Within HSE06, RuPrBa$_{2}$O$_{6}$ (P4/mmm, no. 123) (+4.5% uniaxial strain parallel to [100]) is found to have a theoretical energy gap of 0.00 eV.
Within TM, TiLu$_{3}$O (Pm$\bar{3}$m, no. 221) is found to have a theoretical energy gap of 0.00 eV.
Within HSEsol, Ni$_{2}$LaGe (Cmcm, no. 63) (biaxial ε$_{∥}$ = +1.6%, (001) plane) is found to have a theoretical energy gap of 0.00 eV.
Sn4AlC2Se (P-6m2) was studied in PBEsol, where its theoretical energy gap equals 0.00 eV.
Within TASK, ScMgNO (Pbcm, no. 57) (P = 3 GPa) is found to have a theoretical energy gap of 2.36 eV.
Within HISS, Pt$_{2}$Pu$_{2}$Ge (P4/mbm, no. 127) (remark: not the ground state) is found to have a theoretical energy gap of 0.00 eV.
In$_{3}$Pu (P4/mmm, no. 123) (biaxial ε$_{∥}$ = +2.4%, (001) plane) was studied in PBEsol (remark: not the ground state), where its theoretical energy gap equals 0.00 eV.
Within PBEsol, hcp Mg (+3% (0001) biaxial strain, out-of-plane dimension fixed) is found to have a theoretical energy gap of 0.00 eV. Measurements on unstrained Mg (P63/mmc) find a band gap of 0 eV (a metal, no gap).
Within HSE06, In4Al3P5As2 (R3m) is found to have a theoretical energy gap of 1.76 eV.
Within PBEsol, VGaO$_{4}$ (Pnc2, no. 30) is found to have a theoretical energy gap of 2.02 eV.
Ga$_{5}$OsU (P4/mmm, no. 123) was studied in HSE06, where its theoretical energy gap equals 0.00 eV.
Ta6FeAlGa (P-6) was studied in BEEF-vdW, where its theoretical energy gap equals 0.00 eV.
W$_{2}$ZnMgO$_{8}$ (P2, no. 3) was studied in HSE06@PBE, where its theoretical energy gap equals 4.97 eV.
Within SOGGA11, Hf2CoAl3 (Cmmm) (on the lattice of Ti2CoAl3) is found to have a theoretical energy gap of 0.00 eV.
Within r²SCAN+SOC, Mo3IrN (Pm-3m) is found to have a theoretical energy gap of 0.00 eV.
Within PBEsol+D3, Mg3Cd3S4Se2 (P3m1) (-1.5% biaxial strain in the (0001) plane) is found to have a theoretical energy gap of 1.37 eV.